DFT results

We ran G0W0@HSE06 on ilmenite-type NiMnO₃ [R3̄, rhombohedral] (start: HSE06) and found that its band gap by G0W0 from HSE06 is 3.50 eV, its least direct gap within one spin by G0W0 from HSE06 is 3.57 eV, its splitting of the conduction edge between the spins by G0W0 from HSE06 is 0.21 eV and its splitting of the valence edge between the spins by G0W0 from HSE06 is 0.09 eV. In experiments on NiMnO3 (rhombohedral, R-3), the band gap is 2.2 eV (nanostructure, UV-visible absorption).

When SiTe₂ [C222, orthorhombic] is calculated with HSE06, the calculated band gap is 1.27 eV.

We ran r²SCAN+rVV10 on Li2FeTe2 [Ibam] and found that its lead of parallel spins over the best other order is -54 meV per magnetic atom.

When Mg3SiTe [P4/nmm] is calculated with r²SCAN+rVV10, the bulk modulus is 28 GPa.

We ran r2SCAN on LiScCl3 [C2/c] and found that its volume is 21.1 Å³/atom.

We ran r2SCAN on CsBi(SeO₄)₂ [P3̄, trigonal] and found that its formation energy is -1.11 eV/atom.

We ran a Pourbaix diagram (r²SCAN, with tabulated energies of ions and oxides) on ScZrGe₂ [Amm2, orthorhombic] (pH: 7) and found that its driving force to decompose in water at pH 7 and 1.23 V is 6.95 eV per atom, its share of its atoms other than O and H that dissolve or leave as gas at pH 7 and 1.23 V is 0.0 % and its volume of the solids with oxygen that it turns into at pH 7 and 1.23 V, over its own is 1.6.

When MnNi₆In [P6̄m2, hexagonal] is calculated with r2SCAN, the magnetic moment is 0.86 μB/atom.

We ran r²SCAN+U on AlCrO₂(OH)₂ [Pm, monoclinic] and found that its largest atomic moment is 2.41 μB, its magnetisation is 0.00 T and its lead of parallel spins over the best other order is -27 meV per magnetic atom.

We ran r²SCAN+rVV10 on Rb₂IBr [R3̄m, rhombohedral] and found that its formation energy is -1.84 eV/atom.

We ran PBE0 on Cs₂ZrF₆ [P3̄m1, trigonal] and found that its volume is 20.5 Å³/atom. Measurements on it find a volume of 19.81 Å³/atom (diffraction).

We ran r²SCAN with spin-orbit coupling in second variation on MnOsSi [Pnma] and found that its orbital moment of the most magnetic atom in r2SCAN is 0.049 μB.

We ran r2SCAN on GeMo₂Si₃N₈ [P3m1, trigonal] and found that its density is 5.05 g/cm³, its energy above competing phases is 0 meV/atom and its cohesive energy is 5.72 eV/atom.

We ran PBE on CoV₂O₆ [C2/m, monoclinic] and found that its largest atomic moment is 2.34 μB, its magnetisation is 0.29 T and its lead of parallel spins over the best other order is 0.0 meV per magnetic atom. Experiment gives it an ordered moment of 4.77 μB (for Co, 4 K, neutron powder diffraction) and a saturation moment per atom of 0.5 μB (powder, in a saturating field, 2 K, SQUID-VSM).

We ran HSE06 on Sr₂NiTaO₆ [C2/c, monoclinic] and found that its band gap by HSE06 is 1.70 eV.

When TiMoF₆ [P2₁/c, monoclinic] is calculated with r2SCAN, the density is 3.89 g/cm³, the energy above competing phases is 10 meV/atom and the cohesive energy is 5.07 eV/atom.

When Gd₂RhPd₃Sn₂ [Pn3̄m, cubic] is calculated with PBE, the volume is 19.7 Å³/atom.

When La₂AlO₃N [Cmcm, orthorhombic] is calculated with r2SCAN, the volume is 13.0 Å³/atom.

We ran PBE on zircon-type YCrO₄ and found that its formation energy is -2.64 eV/atom.

We ran PBE on HfB [Cmcm, orthorhombic] and found that its volume is 13.0 Å³/atom.

We ran r2SCAN on Al₂B₂P₂O₁₁ [C2, monoclinic] and found that its density is 1.78 g/cm³, its energy above competing phases is 46 meV/atom and its cohesive energy is 6.11 eV/atom.

When CsAuBiAs [Cmc2₁, orthorhombic] is calculated with r²SCAN+rVV10, the density is 7.27 g/cm³, the cohesive energy is 2.88 eV/atom and the states at Fermi level is 0.059 per eV per atom.

When Tl2SiSe3 [P-1] is calculated with HSEsol, the calculated band gap is 1.99 eV. In the lab, Tl2SiSe3 (phase not stated) shows a band gap of 2.1 eV.

When La2NbSiN5 [Cc] is calculated with G0W0 with the Wannier-Mott model (from r²SCAN), the energy of the lowest direct exciton by G0W0 and the Bethe-Salpeter equation is 1.43 eV.